Calculated properties

MnIr2Au (Pmm2), on the lattice of MnCo2Au / PBE / net magnetization 0.84 μ_B/atom
ZnSn2CdO4 (Cm), on the lattice of ZnSn2GeO4 / PBEsol / me* 0.23 mₑ
ordered Ga0.2Al0.8As (Imm2) / PBE+D3(BJ) / heat of formation -0.39 eV per atom
InGa3Sb3As (P3m1) / PBE / heat of formation -0.14 eV per atom
FeBiBr (Pmn21) / PBE / net magnetization 0.73 μ_B/atom
MnSe (F-43m), spins alternating (001) planes / r²SCAN / maximum site-projected spin moment 4.334 μB / energy referenced to the solution from a ferromagnetic initial guess -134.2 meV per Mn atom
SrHfRu6Si4 (P6/mmm) / PBE / mean density of states in a window of roughly ±0.4 eV centred on EF 0.833 states/eV per atom
Mg5Ge3H (I4/mcm) / PET-OMAD-S (machine-learned potential) / heat of formation -0.22 eV per atom
KI (P63/mmc) / PBE+D3(BJ) / volume 43.0 Å³/atom [experiment: KI (Fm-3m): volume = 44.09 Å³/atom (diffraction)]
BiFeO3 (P4mm), -1.6% biaxial strain in the (001) plane / rev-vdW-DF2 / maximum site-projected spin moment 3.637 μB / ΔE vs. the undeformed cell 4.751 meV atom⁻¹ / average of the two in-plane principal stresses (tension taken as positive) -3.546 GPa [experiment: unstrained BiFeO3 (R3c): ordered moment = 3.8 μB (for Fe, approximate)]
Pb2HfTiO6 (Pmm2), +0.8% biaxial strain in the (001) plane / PBE+U (remark: doubtful) / mh* (harmonic average over directions) 0.575 mₑ
Au3In3Sb2 (Pmm2) / TPSS / mean density of states in a window of roughly ±0.2 eV centred on EF 0.449 states/eV per atom
LaAu2 (Imma) / PBEsol / heat of formation -0.79 eV per atom
PdNiGe (P4/nmm), +1.5% biaxial strain in the (001) plane / PBE / volume 14.2 Å³/atom
FeTaO4 (F222) / PBE / crystal density 6.608 g/cm^3 / mean nearest-neighbour distance 1.986 Å / a-axis lattice constant 5.474 Å / cell length b 5.475 Å / c lattice constant 10.09 Å / mean distance between the tantalum site and the 6 closest atoms 1.985 Å
RuTaO4 (Cmmm) / PET-OMat-S (machine-learned potential) / bulk modulus K 215 GPa
Cd3In2GeO8 (Cm) / PBE0@PBE / calculated Eg 2.49 eV
monoclinic ZrO2 (P21/c), -1.6% biaxial strain in the (010) plane / PBEsol / volume 11.4 Å³/atom [experiment: unstrained ZrO2 (P21/c): volume = 11.74 Å³/atom (diffraction)]
Hf3Si3N8 (R3) / PET-OMAD-S (machine-learned potential) / bulk modulus K 158 GPa
Ba3WSe6 (Fm-3m) / rSCAN (remark: doubtful) / mean density of states in a window of roughly ±0.2 eV centred on EF 0.320 states/eV per atom
WMoS2Se2 (P-6m2), +1% biaxial strain in the (0001) plane / PET-OMat-S+D3(BJ) (machine-learned potential) / ΔE vs. the undeformed cell 2.821 meV atom⁻¹ / average of the two in-plane principal stresses (tension taken as positive) 2.393 GPa
Hf2TiC2N (I4mm) / PET-MAD-S 1.6 (machine-learned potential) / bulk modulus K 219 GPa
Mg2Br3I (P3m1) / GW (G0W0 from LDA) / calculated Eg^dir 4.709 eV
PbSrTi2O6 (P4/mmm) / mBJ / mh* (harmonic average over directions) 0.586 mₑ